We ran DFT (PBE) on ordered Hg0.5Zn0.5O (space group P3m1, no. 156) and found that its cell volume per atom is 14.9 Å³ per atom.

When wurtzite zinc monosulfide (space group P6_3mc, no. 186) is calculated with DFT (PBE), the shear modulus (VRH average) is 25.19 GPa, the E_VRH is 66.66 GPa, the single-crystal elastic constant C11 is 100.7 GPa, the single-crystal elastic constant C12 is 48.76 GPa and the single-crystal elastic constant C13 is 37.23 GPa. Experiment gives ZnS (P63mc) a shear modulus of 33.3 GPa (single crystal), a Young's modulus of 87.3 GPa (single crystal), a C11 of 122 GPa (single crystal, ultrasonic), a C12 of 59 GPa (single crystal, ultrasonic) and a C13 of 50.9 GPa.

When SnGeSi6 (space group P-42m) (+0.75% uniaxial strain along [110]) is calculated with PW91, the E(ε) − E(0) is 0.511 meV atom⁻¹ and the uniaxial stress (tension positive) is 0.986 GPa.

We ran DFT (PBEsol) on Na2HCl (space group R-3m) (+2% biaxial strain in the (0001) plane) and found that its cell volume per atom is 18.8 Å³ per atom.